Benchmark for epsilon-Yb2S3

### Volume
| source | value | notes |
|---|---|---|
| r2SCAN | 24.37 Å³/atom | calculated |
| experiment | 23.80 Å³/atom | 293 K, diffraction |
| experiment | 24.20 Å³/atom | diffraction |

### Density
| source | value | notes |
|---|---|---|
| r2SCAN | 6.03 g/cm³ | calculated |
| experiment | 6.04 g/cm³ | rhombohedral, theoretical density |